Computed values

r²SCAN+rVV10 gives MoAsBr (space group R3m, No. 160) a C33 of 55.44 GPa, a C44 of 17.27 GPa and a VRH Poisson's ratio of 0.239.
DFT-LDA gives NiAs-type TiAs (started as NiAs type) a θ_D from the mean sound velocity of 447.7 K.
DFT (PBEsol) gives CoPdNi2Ge4 (space group Pm, No. 6) (-1.2% biaxial strain in the (001) plane) a first-shell Ge bond distance (max.) of 2.740 Å and a lattice strain perpendicular to the (001) planes of 1.417 %.
r²SCAN+D3(BJ) gives wurtzite CdSe (space group P6_3mc, No. 186) an average electron effective mass of 0.10 m₀. In the lab, it shows an electron mass of 0.13 m_e (mean value).
PBE+D3(BJ) predicts that zinc blende InP (-2% uniaxial strain along [111]) (remark: without LO-TO splitting) has a highest optical phonon frequency at Γ of 305 cm⁻¹. As measured, unstrained InP (zinc blende, F-43m) has a highest zone-centre phonon of 305 cm⁻¹ (single crystal, 300 K, Raman scattering).
rev-vdW-DF2 gives Sb (space group R-3m) (started as P21/m) (remark: doubtful: it includes the strain energy of another functional's geometry) a ΔE relative to R-3m of 50.60 meV per atom.
PET-OMAD-S (machine-learned potential) gives ordered Ge0.25Si0.75C (space group R3m, No. 160) (at 15 GPa) a cell volume per atom of 10.2 Å³/atom.
DFT (PBE) predicts that CoNiGeSi (space group P2_1, No. 4) (+3% biaxial strain in the (010) plane, other dimensions held) has a N(E) within ~0.2 eV of E_F of 0.490 states/eV per atom.
PBE+U gives CoF2 (space group P42/mnm) (-2.4% biaxial strain in the (001) plane) a largest local magnetic moment (spin contribution) of 2.798 μB. Experimentally, unstrained CoF2 (rutile, P42/mnm) has an ordered moment of 2.57 μB (powder, for Co, neutron diffraction).
PBE0 gives KNaFeF4 (space group I4mm, No. 107) a largest local magnetic moment (spin contribution) of 3.390 μB.
WC gives ordered Ge0.5Sn0.5S2 (space group I-4, No. 82) a theoretical band gap of 2.02 eV.
r2SCAN meta-GGA gives MnP4 (space group I4/mmm, No. 139) (started as Immm) (remark: not the ground state) a net magnetic moment μ of 0.49 μB/atom.
rev-vdW-DF2 gives SnHfO3 (space group R-3, No. 148) (+3% biaxial strain in the (0001) plane, other dimensions held) an average electron effective mass of 0.90 m₀.
CHGNet 0.3.0 (machine-learned potential) predicts that cubic CsPbBr3 (-1.2% uniaxial strain along [110]) has a cell volume per atom of 43.7 Å³/atom. Measurements on unstrained CsPbBr3 (Pm-3m) find a volume of 40.45 Å³/atom (diffraction).
PET-OMat-S (machine-learned potential) gives PtNi2 (space group Immm, No. 71) (-3% uniaxial strain along [100], other dimensions held) an E_strained − E_unstrained of 13.69 meV per atom and a uniaxial stress (+ tensile, − compressive) of -12.36 GPa.
r2SCAN meta-GGA gives cubic perovskite BaZrO3 (remark: doubtful: it includes the strain energy of another functional's geometry) a formation energy per atom of -3.59 eV/atom. In the lab, BaZrO3 (Pm-3m) shows a formation enthalpy of -1780 kJ/mol (298 K, Barin's thermochemical tables).
DFT (PBE) gives Li2TaAsO6 (space group P4/m) a lowest optical phonon frequency at Γ (imaginary shown as negative) of -211.4 cm⁻¹.
DFT (PBEsol) predicts that an atomically thin sheet of W2Mo2S7Se (+1% biaxial strain in its plane) has a m_h* (harmonic average over directions) of 2.510 m₀.
HSE06@PBE gives SnSi2O6 (space group C2, No. 5) a theoretical band gap of 5.23 eV.
DFT (PBE) predicts that InAlAsSb (space group R3m, No. 160) has a D_calc of 4.709 g cm⁻³, an average distance from each atom to its closest neighbor of 2.585 Å, a length of lattice vector a of 4.395 Å, a cell length c of 21.41 Å and a mean radius of the first coordination shell around the arsenic site of 2.479 Å.
PBE+D3(BJ) gives W3ZrSe8 (space group Pmm2, No. 25) (-0.5% uniaxial strain along [001]) a length of lattice vector a of 3.353 Å, a b-axis length of 12.70 Å, a cell length c of 5.816 Å, a D_calc of 8.545 g cm⁻³, an average distance from each atom to its closest neighbor of 2.555 Å and a shortest Se–neighbor distance in the first coordination shell of 2.543 Å.
PBE+SOC predicts that SiPb (space group I-4m2, No. 119) has a N(E) within ~0.2 eV of E_F of 0.459 states/eV per atom and a mean Fermi velocity ⟨v_F⟩ of 11.72 10⁵ m/s.
r2SCAN meta-GGA gives LiNi2FeO4 (space group P-42_1m, No. 113) a largest local magnetic moment (spin contribution) of 2.760 μB.
DFT (PBE) gives CsW2O6 (space group Fd-3m, No. 227) (+2% biaxial strain in the (001) plane, other dimensions held) a N(E) within ~0.4 eV of E_F of 0.504 states/eV per atom, an E_strained − E_unstrained of 10.59 meV per atom and an average in-plane stress (tensile positive) of 5.524 GPa.
DFT (PBEsol) predicts that cubic Sc2O3 has a cell volume per atom of 11.8 Å³/atom. Measurements on it find a volume of 11.96 Å³/atom (diffraction).
MACE-MPA-0 (machine-learned potential) predicts that NiPd3Ge4 (space group Pm, No. 6) has a lowest optical phonon frequency at Γ (imaginary shown as negative) of 78.45 cm⁻¹.
HSE06 hybrid DFT gives 1T-SnSe2 (-2.25% uniaxial strain along [0001], other dimensions held) a theoretical band gap of 0.72 eV. In experiments on unstrained SnSe2 (CdI2 type (C6), P-3m1), the band gap is 1.0 eV (indirect).
MACE-MPA-0 (machine-learned potential) gives YCuNi4 (space group Cmmm, No. 65) a modulus of rigidity (Hill average) of 67.87 GPa, an E_VRH of 174.6 GPa, a VRH Poisson's ratio of 0.286, a longitudinal wave speed c_L in a polycrystal of 5.420 km s⁻¹, an aggregate shear-wave velocity V_S of 2.968 km s⁻¹ and a θ_D from the mean sound velocity of 409.7 K.
DFT (PBEsol) gives an atomically thin sheet of NbMoS4 a formation energy per atom of -1.04 eV/atom.
PBE0@PBE predicts that cubic K2ReBr6 (remark: not the ground state) has a net magnetic moment μ of 0.33 μB/atom.
DFT (PBEsol) predicts that GeSi2O6 (space group C222, No. 21) has a cell volume per atom of 14.9 Å³/atom.
DFT (PBEsol) predicts that Y3Ni13B2 (space group P6/mmm, No. 191) (+1.5% biaxial strain in the (0001) plane) has a lattice strain perpendicular to the (0001) planes of -1.035 %.